Relaxed structures from a DFT study of interstitial Pd in HfS2 (P-3m1)

They can include metastable forms and reference structures, such as a clean host or a free molecule. Learned potentials proposed many of the starting structures, and made any amorphous part.

A periodic cell (Hf18PdS36), relaxed in HSE06:
55
Lattice="10.8913 0 0 5.4457 9.4321 0 0 0 11.7602" pbc="T T T"
Hf 9.08 3.124 0.048
Hf 7.283 0.012 0.067
Hf 10.879 0.011 0.054
S 3.63 2.13 1.356
S 7.137 2.196 1.434
S 11.02 2.174 1.426
S 5.416 5.224 1.356
S 9.073 5.247 1.437
S 12.733 5.224 1.353
S 14.543 8.225 1.436
S 7.266 8.38 1.438
S 10.886 8.382 1.444
Pd 9.079 1.045 2.155
S 9.074 7.336 4.442
S 1.79 1.041 4.469
S 5.463 1.04 4.468
S 3.627 4.191 4.453
S 7.279 4.179 4.472
S 10.87 4.176 4.47
S 5.442 7.358 4.472
S 12.706 7.357 4.471
S 9.072 1.049 4.565
Hf 3.626 0.002 5.872
Hf 5.442 3.146 5.89
Hf 12.706 3.145 5.892
Hf 3.629 6.285 5.891
Hf 7.259 6.287 5.874
Hf 10.888 6.285 5.875
Hf 9.074 3.17 5.972
Hf 5.467 9.419 5.967
Hf 12.676 9.416 5.967
S 3.629 2.089 7.317
S 5.448 5.242 7.317
S 12.699 5.242 7.318
S 9.072 5.273 7.344
S 7.285 8.367 7.34
S 10.858 8.367 7.34
S 7.241 2.102 7.36
S 10.906 2.105 7.363
S 14.517 8.366 7.358
S 3.639 4.198 10.205
S 1.804 1.006 10.299
S 5.469 1.004 10.305
S 9.074 1.046 10.345
S 7.301 4.197 10.296
S 10.851 4.204 10.296
S 9.075 7.338 10.321
S 5.47 7.372 10.298
S 12.678 7.382 10.304
Hf 1.823 3.147 11.641
Hf 5.437 3.144 11.64
Hf 3.627 6.281 11.636
Hf 3.634 0.005 11.747
Hf 7.253 6.28 11.742
Hf 10.897 6.285 11.745
